tetragonal LaYSc2O6 (#123) was studied in r2SCAN, where its atomic volume equals 13.0 Å3/atom. β-Ge3N4 (-3.6% equibiaxial strain in (0001)) was studied in WC, where its atomic volume equals 12.0 Å3/atom. Within PBE+D3, 2H-SnS2 (-1.6% equibiaxial strain in (0001)) is found to have an atomic volume of 22.8 Å3/atom. Within PBEsol, orthorhombic CaSrSn2O6 (#38) is found to have an atomic volume of 13.3 Å3/atom. Within MACE-MPA-0 (machine-learned potential), tetragonal CaIn2Si2 (#99) is found to have an atomic volume of 28.4 Å3/atom. NbMo3S7Se (P3m1) was studied in GFN1-xTB (tight binding) (remark: doubtful: it relaxed to a cell whose proportions differ from the given one's by over 8%), where its atomic volume equals 17.6 Å3/atom. KAlHf2O6 (Amm2) was studied in r2SCAN, where its atomic volume equals 17.5 Å3/atom. Within PET-MAD-S 1.6 (machine-learned potential), monoclinic Ti3MoSi4 (#6) (+2% uniaxial strain parallel to [010]) is found to have an atomic volume of 14.6 Å3/atom. trigonal Ga5AlN6 (#156) was studied in PBEsol, where its atomic volume equals 11.2 Å3/atom. Within GFN1-xTB (tight binding), rhombohedral WMoS4 (#160) (-0.75% uniaxial strain parallel to [1-100]) (remark: doubtful: it relaxed to a cell whose proportions differ from the given one's by over 8%) is found to have an atomic volume of 17.1 Å3/atom. Within MACE-MPA-0 (machine-learned potential), trigonal Nb6WC2N5 (#156) (+1.5% equibiaxial strain in (0001)) is found to have an atomic volume of 11.2 Å3/atom. AlGa3N4 (P-43m) was studied in PBEsol, where its atomic volume equals 11.1 Å3/atom. In experiments on FeAl (Pm-3m), the volume is 12.32 Å³/atom (diffraction). Within revPBE, cubic FeAl (#221) is found to have an atomic volume of 12.2 Å3/atom. Mn2NiMoO6 (R3) was studied in PBE+U, where its atomic volume equals 11.3 Å3/atom. tetragonal Sr2PbTi3O9 (#123) (+1% equibiaxial strain in (001)) was studied in PET-MAD-S 1.6 (machine-learned potential), where its atomic volume equals 12.1 Å3/atom. Within Stillinger-Weber (force field), trigonal Cd2Zn2S3Se (#156) is found to have an atomic volume of 23.1 Å3/atom. Within PET-OMat-S+D3(BJ) (machine-learned potential), CsAuBr2Cl (Cm) is found to have an atomic volume of 33.0 Å3/atom. cubic CaGa6 (#221) was studied in WC, where its atomic volume equals 29.4 Å3/atom. Within GFN1-xTB (tight binding), monoclinic Ge3C5 (#8) (at 1.5 GPa) is found to have an atomic volume of 13.0 Å3/atom. cubic CrRe (#221) (at 16 GPa) was studied in r2SCAN, where its atomic volume equals 12.5 Å3/atom. monoclinic In2GaYN4 (#6) was studied in PBEsol, where its atomic volume equals 14.9 Å3/atom. Within r2SCAN, Ba3Zr2O7 (I4/mmm) is found to have an atomic volume of 16.1 Å3/atom. Within MACE-MPA-0 (machine-learned potential), cubic Mn3SnC (#221) (-1.2% equibiaxial strain in (111)) is found to have an atomic volume of 12.2 Å3/atom. cubic Sr2MgIrO6 (#225) was studied in LDA, where its atomic volume equals 11.7 Å3/atom.